Formula, Space group, System, Method, Remark, ΔEf [eV atom⁻¹], experiment
ordered WTe0.75Se1.25, -, two-dimensional crystal, PBE, doubtful: it includes the strain energy of another functional's geometry, -0.36, -
HfN, P63/mmc, -, LDA, doubtful: it includes the strain energy of another functional's geometry, -2.18, HfN (Fm-3m): formation enthalpy -374 kJ/mol (298 K)
ordered Mo0.75W0.25O3, "Im-3m, #229", -, PBE, -, -1.92, -
InSc3O6, "R3, #146", -, PBEsol, -, -3.10, -
ordered In0.25Al0.5Ga0.25As0.5Sb0.5, "Pm, #6", -, LDA, -, -0.24, -
Cd6S5Te, "P3m1, #156", -, PET-OMat-S (machine-learned potential), -, -0.59, -
Sn3CSi12, "P3m1, #156", -, PBE, -, 0.20, -
WAlN2, "Cm, #8", -, AM05, doubtful: it includes the strain energy of another functional's geometry, -0.73, -